DFT results

Al1 Ga1 Se5 (#82) was studied in SCAN+rVV10, where its volume equals 24.5 Å³/atom.
Within HSE06, In2Te (P-3m1) is found to have a volume of 31.5 Å³/atom.
TiSnTe4 (P3m1) was studied in r²SCAN+rVV10, where its volume equals 30.5 Å³/atom.
Co1 Lu6 O12 (#148) was studied in HSE06, where its volume equals 12.4 Å³/atom.
Within r²SCAN, Cu1 Rh2 V1 (#40) is found to have a volume of 13.0 Å³/atom.
Within HSE06, Sc2ZrPdPt2 (C2/c) is found to have a volume of 18.7 Å³/atom.
Within PBEsol, ordered Mg₀.₂Cd₀.₈O (#87) is found to have a volume of 12.3 Å³/atom.
Within HSE12, S1 Ti2 (#194) is found to have a volume of 15.6 Å³/atom. Experimentally, S1 Ti2 (Pnnm) has a volume of 14.72 Å³/atom (diffraction).
Within PBEsol, Al4 Y1 Zn1 (#164) is found to have a volume of 18.5 Å³/atom.
Within HSE06, Ag6 Au1 Li1 Pt4 (#139) is found to have a volume of 16.3 Å³/atom.
beta-V₂O₅ ((001) in-plane biaxial strain of -2.4%) was studied in PET-OMAD-S+D3(BJ) (machine-learned potential), where its volume equals 10.7 Å³/atom. In experiments on unstrained V2O5 (Pmmn), the volume is 12.65 Å³/atom (diffraction).
Within PBEsol, F6 In1 Na1 Sr1 (#149) (under 7.5 GPa pressure) is found to have a volume of 14.1 Å³/atom.